| compound | symmetry | system | theory | remark | result | measured |
|---|---|---|---|---|---|---|
| tetragonal NbP (niobium monophosphide) | I41md | Ta_Nb, 1-in-18 replacement | r2SCAN meta-GGA | - | ΔE_sub 0.16 eV | - |
| L12 TaCo3(111) slab | - | slab thickness = 10.4 Å | DFT (PBEsol) | - | average nearest-neighbor distance ⟨d_NN⟩ 2.489 Å; extent of the slab's atomic coordinates along the surface normal 8.179 Å; shortest interatomic distance 2.474 Å | - |
| trigonal ordered CdSe0.5Te0.5(11-20) slab | P3m1 | slab thickness = 6.8 Å | HSE06 hybrid DFT | - | calculated direct band gap 2.432 eV | - |
| cubic SrPd3O4 | Pm-3n | Sr_Pd^{×}, 32-atom supercell, referenced to the pure elements | r2SCAN meta-GGA | - | E_form -2.92 eV | - |
| trigonal Ta6CN2 | P312 | O_i^{×}, 27 atoms per supercell | revTPSS | - | average DOS within approximately ±0.4 eV of the Fermi level 0.361 states/eV per atom | - |
| rhombohedral ScTlSe2(11-20) slab | R-3m | slab thickness = 7.8 Å | HSEsol | - | calculated energy band gap 1.82 eV | - |
| bcc elemental iron | Im-3m | Ag_Fe, 1-in-32 replacement | TPSS | doubtful | total magnetic moment per cell 74.47 μ_B | - |
| monoclinic BiSb3PO4Cl | Cm | - | DFT (PBE) | - | harmonic mean of the directional hole effective masses 0.788 m_0 | - |
| rhombohedral ordered Ta0.25Nb0.75C | R-3m | - | vdW-DF-cx | - | average DOS within approximately ±0.2 eV of the Fermi level 0.355 states/eV per atom | - |
| trigonal HfSiC2 | P3m1 | Ga_Si (site 1 of 2), Ga doping level: 12.5% | HSE06 hybrid DFT | - | calculated E_LUMO − E_HOMO 0.000 eV; largest single-site spin moment (m_max) 0.140 μ_B | - |
| tetragonal ThCoSi3(100) slab | I4mm | slab thickness = 10.3 Å | r2SCAN+rVV10 | - | surface energy per unit area 1.63 J/m² | - |
| orthorhombic ordered In0.5Ga0.5N(010) slab | Pmc21 | slab thickness = 17.5 Å | HSE06@PBE | - | calculated direct band gap 1.445 eV | In0.5Ga0.5N (alloy, wurtzite, P63mc): band gap 1.75 eV (film, 295 K, optical absorption) |
| wurtzite AlN | P63mc | - | HSE06@PBE | - | calculated energy band gap 5.52 eV | band gap 6.2 eV (2H, direct) |
| orthorhombic platinum monosilicide(010) slab | Pnma | slab thickness = 3.6 Å | DFT (PBE) | - | surface energy per unit area 1.09 J/m² | - |
| hexagonal W2AlN(10-10) slab | P63/mmc | slab thickness = 4.9 Å | DFT (PBE) | - | E_vac − E_F 4.46 eV | - |
| W2Mo3 | C2/m | (100) surface, 19.4 Å film | DFT (PBE) | - | calculated energy band gap 0.00 eV | - |
| rhombohedral SbFeSe3 | R3 | Cu_i^{×}, 30 atoms per supercell | DFT (PBEsol) | doubtful | total magnetic moment per cell 0.371 μ_B; largest single-site spin moment (m_max) 2.702 μ_B | - |
| tetragonal ordered Sn0.5Ge0.5O2(001) slab | I41/a | slab thickness = 8.2 Å | PBEsol+D3 | - | electron affinity χ 6.76 eV | - |
| rhombohedral InSbTe3 | R3m | 2D slab, 1-layer | DFT-LDA | - | calculated direct band gap 1.021 eV | - |
| CaSi | - | (001) film, about 8 Å thick | DFT (PBE) | - | unit cell dimension a 4.525 Å; unit-cell parameter b 10.75 Å; average nearest-neighbor distance ⟨d_NN⟩ 2.745 Å; out-of-plane distance between the outermost atoms 6.247 Å | - |
| hexagonal GeO2 (germanium(IV) oxide) | P63/mmc | - | DFT (PBEsol) | - | mean clamped-ion dielectric constant 2.380 | GeO2 (P42/mnm): electronic permittivity 4.1 (in the basal plane) |
| monoclinic ordered In0.4Ga0.2Al0.4P0.4As0.6 | Pm | - | PBE+D2 | doubtful: it includes the strain energy of another functional's geometry | energy of mixing ΔE_mix (reference states: Ga3Al2P2As3 and In3Al2P2As3, both in space group Cm) -1.162 meV/atom | - |
| hexagonal NbS (niobium(II) sulfide) | P-6m2 | (11-20)-oriented surface, slab thickness = 8.2 Å | DFT (PBEsol) | - | surface energy per unit area 1.58 J/m² | - |
| rhombohedral ZnCdHfSnO6 | R3 | - | DFT (PBE) | doubtful: it includes the strain energy of another functional's geometry | energy of mixing ΔE_mix (reference states: Zn2HfSnO6 and Cd2HfSnO6, both in space group R3) 14.30 meV/atom | - |
| orthorhombic BiOI (bismuth(III) oxyiodide) | Pnma | - | r2SCAN meta-GGA | - | calculated energy band gap 2.39 eV | BiOI (P4/nmm): band gap 1.89 eV (298 K, indirect, optical absorption) |
| B4Sb3P | P-43m | - | DFT (PBEsol) | - | birefringence (n_e − n_o) 0.000 | - |
| HfZrTi2O8 | I-4 | neutral Ti vacancy (site 1 of 2), 24-atom cell | DFT (PBE) | - | total magnetic moment per cell 4 μ_B; largest single-site spin moment (m_max) 0.626 μ_B | - |
| tetragonal Sc2S2Se(100) slab | I-4m2 | slab thickness = 7.5 Å | PBE0 | - | ionization potential 6.52 eV | - |
| orthorhombic Li2CuO2 (dilithium cuprate) | Immm | (010)-oriented surface, slab thickness = 5.5 Å | DFT (PBEsol) | - | average nearest-neighbor distance ⟨d_NN⟩ 1.904 Å; extent of the slab's atomic coordinates along the surface normal 3.814 Å; shortest interatomic distance 1.874 Å | - |
| orthorhombic CoAl6(010) slab | Immm | slab thickness = 5.6 Å | MEAM (force field) | - | surface energy per unit area 1.06 J/m² | - |
| VPtSi | - | (110)-oriented film, ca. 8 Å thick, in the ordered crystal's own setting, outermost Si sites occupied by Zr | vdW-DF-C09 | - | average DOS within approximately ±0.2 eV of the Fermi level 0.705 states/eV per atom; electron spin polarization in an energy window around E_F 37.17 %; largest single-site spin moment (m_max) 1.778 μ_B | - |
| TiAl3-type Pd3In(100) slab | I4/mmm | slab thickness = 4.1 Å | DFT (PBEsol) | - | average DOS within approximately ±0.2 eV of the Fermi level 0.611 states/eV per atom | - |